Calculated properties

Compound  Space group  Case  Theory  Remark  Result  experimental value
ordered In₀.₈Ga₀.₂As₀.₆Sb₀.₄  R3m  (112̄0) biaxial strain, ε = +1.5%  optB88-vdW  -  V/N 32.2 A^3/atom  -
Na2HgSiSSe3  Cm  -  PET-OMAD-S (machine-learned potential)  without LO-TO splitting  highest Γ-point phonon frequency 501 cm⁻¹  -
Sb₂Te₂Se  Immm  -  LDA  without LO-TO splitting  highest Γ-point phonon frequency 155 cm⁻¹  Sb2Te2Se (rhombohedral tetradymite-type, R-3m): highest zone-centre phonon = 168 cm⁻¹ (300 K, polarised micro-Raman)
Nb₄V₂C₃ (niobium vanadium carbide)  P31m  -  mBEEF  -  ΔH_f -0.48 eV/atom  -
ordered Na₀.₅Li₀.₅AlTe₂  I4̄  -  PBEsol  -  hole conductivity effective mass (directional harmonic mean) 0.491 m_0; G_H 8.06 GPa; modulus of elasticity (Hill average) 21.96 GPa; c11 43.09 GPa; c12 20.14 GPa  -
ZrRhPdAl intermetallic  I4̄m2  -  LDA  -  mean density of states in a window of roughly ±0.2 eV centred on E_F 0.380 states/eV per atom; average v_F 2.651 10⁵ m/s  -
Cu₂InBS₄  I4̄  -  PBEsol  -  calculated band gap 1.22 eV  -
Sn₂ZrS₄Se₂  P3m1  -  HSE06+D3(BJ)  -  calculated band gap 1.23 eV  -
MgZnSe2  P3m1  -  PBEsol  -  hole conductivity effective mass (directional harmonic mean) 0.344 m_0; G_H 19.19 GPa; modulus of elasticity (Hill average) 51.59 GPa; relative energy E_rel (reference: P4̄m2 structure) 2.94 meV per atom; Poisson's ratio (Voigt–Reuss–Hill average) 0.344  -
BeMg₂CdTe₄ (beryllium magnesium cadmium telluride)  P4̄2m  -  PBEsol  -  mean high-frequency relative permittivity 6.892; directionally averaged long-wavelength refractive index 2.625; double refraction (n_e − n_o) -0.045  -
Hf₂PtSi₂ (hafnium platinum silicide)  Immm  -  PBEsol  -  lowest zone-centre optic mode frequency (negative when imaginary) 107.2 cm⁻¹  -
HfGeO₄  Cmmm  -  HSE06  -  calculated E_g^dir 3.420 eV  -
Cu4In3GaO8  P-3m1  -  r2SCAN  -  lattice constant a 3.221 Å; unit-cell parameter c 23.11 Å; crystallographic density D_x 6.368 g/cm3; mean NN distance 1.910 Å  -
Cs₂KSc₃Te₆ (cesium potassium scandium telluride)  C2/m  -  PBEsol  -  ΔH_f -1.24 eV/atom  -
TiTa₂V₃C₃ (titanium tantalum vanadium carbide)  P3m1  -  PET-OMat-S (machine-learned potential)  -  incompressibility 205 GPa  -
KCsLi2S2  P4mm  -  AM05  -  V/N 24.6 A^3/atom  -